Calculated properties

* α-dilithium oxide: RPBE isotropic modulus of rigidity 62.2 GPa, E (polycrystalline average) 145 GPa, orientation-averaged Poisson's ratio 0.167, c11 190 GPa, c12 14.2 GPa, c13 14.2 GPa; vs measured: Young's modulus = 140 GPa (ceramic), C11 = 202 GPa (300 K, inelastic neutron scattering), C12 = 25 GPa